First-principles data

Al5N3PAs [Imm2, #44], +1% (010) biaxial strain / PBEsol / theoretical band gap: 0.0 eV
CClN [I4mm, #107] / MACE-MPA-0+D3(BJ) (machine-learned potential) / shear modulus (Hill average): 6.58 GPa / Young's modulus (Hill average): 17.48 GPa / elastic constant C11: 21.63 GPa / elastic constant C12: 11.33 GPa / elastic constant C13: 8.47 GPa / elastic constant C33: 64.13 GPa
barium magnesium nickel phosphide BaMgNi5P2 [P4/mmm, #123] / PBEsol / volume: 15 Å³/atom
SnHgCu2Se2S2 [Fmm2, #42], +1.6% (001) biaxial strain / HSE06 / theoretical band gap: 0.5 eV
LiScO2 [R-3m] / SevenNet-l3i5+D3(BJ) (machine-learned potential) / volume: 12 Å³/atom
tetragonal BiOI / HSE06+D3(BJ) / volume: 23 Å³/atom; vs experimental value: volume = 24.16 Å³/atom (diffraction)
SnZnGe2O6 [R3], R3 order with 58% unlike pairs / PBEsol / volume: 11 Å³/atom
barium calcium bismuth bromide BaCaBiBr [R-3m, #166] / PBEsol / elastic constant C13: 20.93 GPa / elastic constant C33: 37.88 GPa / elastic constant C44: 18.18 GPa / Poisson's ratio (Hill average): 0.306 / longitudinal speed of sound in a polycrystal: 3.018 km/s / transverse speed of sound in a polycrystal: 1.597 km/s
cubic NbKO3, -1% [001] uniaxial strain / MACE-MPA-0 (machine-learned potential) / volume: 13 Å³/atom; vs experimental value: unstrained NbKO3 (P4mm): volume = 12.98 Å³/atom (diffraction)
hafnium niobium oxide HfNbO4 [C2/m, #12] / PBEsol / volume: 14 Å³/atom
Fr2AsOF5 [I4mm, #107] / LDA / volume: 20 Å³/atom
Zr-Ta-Ru compound ZrTaRu2 [P4/mmm, #123], +2.4% [100] uniaxial strain / SCAN+rVV10 (remark: doubtful) / energy relative to the unstrained cell: 9.764 meV/atom
C18H4I4N4S4 [P-1, #2] / r2SCAN+D3(BJ) / density: 2.783 g/cm³ / mean distance to the nearest neighbour: 1.414 Å / lattice constant a: 6.746 Å / lattice constant b: 8.256 Å / lattice constant c: 10.42 Å / mean distance from the I site to its first shell of neighbours: 2.093 Å
ZnHg2SeTe2 [P3m1, #156] / PBEsol+D3(BJ) / volume: 29 Å³/atom
CuHS [Aem2, #39] / rev-vdW-DF2 / mean electron effective mass: 0.26 m_e
HfZrSeO5 [Pm], -0.5% uniaxial strain along [010] / HSE06+D3 / longest distance from Hf to its first shell of neighbours: 2.195 Å / mean transverse strain: 0.229 %